With optB88-vdW, we obtain for PbAgLiF₆ (P312) a volume of 14.5 Å³/atom.
With MEAM (force field), we obtain for Nb (uniaxial strain ∥ [001]: +1.5%) a volume of 18.1 Å³/atom. In the lab, unstrained Nb (Im-3m) shows a volume of 18.07 Å³/atom (diffraction).
With r2SCAN, we obtain for CsBaHgSb (F-43m) a volume of 40.3 Å³/atom.
With r2SCAN, we obtain for Ag2AlBS4 (I-4) (+0.75% biaxial strain in the (001) plane) a volume of 18.7 Å³/atom.